DFT results

With DFT (LDA), we obtain for tetragonal Pt₂CuAl [#119] an average volume per atom of 14 Å^3/atom.

With GFN1-xTB (tight binding), we obtain for rhombohedral ordered Ge₀.₅Si₀.₅C [#160] (+1% (0001) biaxial strain) an average volume per atom of 12 Å^3/atom.

Calculations on rhombohedral YTlS₂ [#166] with PET-OMAD-S (machine-learned potential) yield an average volume per atom of 25 Å^3/atom.

Calculations on orthorhombic YSc₂InN₄ [#65] with DFT-r2SCAN yield an average volume per atom of 13 Å^3/atom.

Calculations on half-Heusler TiNiGe [F-43m] (at 6 GPa) with DFT-PBEsol yield an average volume per atom of 14 Å^3/atom.

With DFT-PBEsol, we obtain for rock-salt SnTe [Fm-3m] an average volume per atom of 31 Å^3/atom. When SnTe (Fm-3m) is measured, the volume is 31.45 Å³/atom (diffraction).

With DFT-PBE, we obtain for delta′-niobium mononitride [#194] (-1% (0001) biaxial strain) an average volume per atom of 10 Å^3/atom. As measured, unstrained NbN (P63/mmc) has a volume of 10.55 Å³/atom (diffraction).

Calculations on zincblende zinc sulphide (-2% (001) biaxial strain) with DFT-PBE yield an average volume per atom of 20 Å^3/atom. Experimentally, unstrained ZnS (F-43m) has a volume of 19.09 Å³/atom (diffraction).

Calculations on YAlN2 [P3m1] with DFT-PBEsol yield an average volume per atom of 14 Å^3/atom.

With PET-OMAD-S (machine-learned potential), we obtain for cubic strontium iodide [#225] an average volume per atom of 41 Å^3/atom. In the lab, SrI2 (Pbca) shows a volume of 41.18 Å³/atom (diffraction).

Calculations on zincblende gallium(III) phosphide (at a pressure of 0.5 GPa) with DFT-PBEsol yield an average volume per atom of 20 Å^3/atom. When GaP (F-43m) at ambient pressure is measured, the volume is 20.24 Å³/atom (diffraction).

With BLYP, we obtain for wurtzite aluminum nitride an average volume per atom of 11 Å^3/atom. As measured, it has a volume of 10.43 Å³/atom (diffraction).

Calculations on trigonal zinc silicon nitride [#156] with DFT (LDA) yield an average volume per atom of 10 Å^3/atom.

Calculations on zincblende aluminium phosphide [#216] with DFT (LDA) yield an average volume per atom of 20 Å^3/atom.

Calculations on cubic MgNiAs [#216] with DFT-PBEsol yield an average volume per atom of 16 Å^3/atom.

Calculations on cubic ordered Zr₀.₇₅Hf₀.₂₅ [#221] with revPBE yield an average volume per atom of 23 Å^3/atom.

With r2SCAN+D4, we obtain for InAlSb2 [P-4m2] (-2.25% biaxial strain in the (001) plane) an average volume per atom of 31 Å^3/atom.

Calculations on trigonal HfTa₃Al₂C₂ [#156] with DFT (LDA) yield an average volume per atom of 14 Å^3/atom.

With rev-vdW-DF2, we obtain for cubic Nb₃In [#223] an average volume per atom of 19 Å^3/atom. When it is measured, the volume is 18.64 Å³/atom (diffraction).

Calculations on cubic AgCuIn [#216] with DFT-r2SCAN yield an average volume per atom of 19 Å^3/atom.

With PET-OMat-S (machine-learned potential), we obtain for L12 PtCu₃ (ε_[001] = -1.2%, uniaxial) an average volume per atom of 13 Å^3/atom.

Calculations on ZnO [F-43m] with rigid-ion Morse (force field) yield an average volume per atom of 12 Å^3/atom. When ZnO (P63mc) is measured, the volume is 11.90 Å³/atom (293 K, diffraction).

With DFT-r2SCAN, we obtain for trigonal TaNbC [#156] an average volume per atom of 14 Å^3/atom.

Calculations on tetragonal yttrium tantalate [#141] with PET-OMAD-S (machine-learned potential) yield an average volume per atom of 14 Å^3/atom. Experimentally, YTaO4 (P2/c) has a volume of 12.21 Å³/atom (diffraction).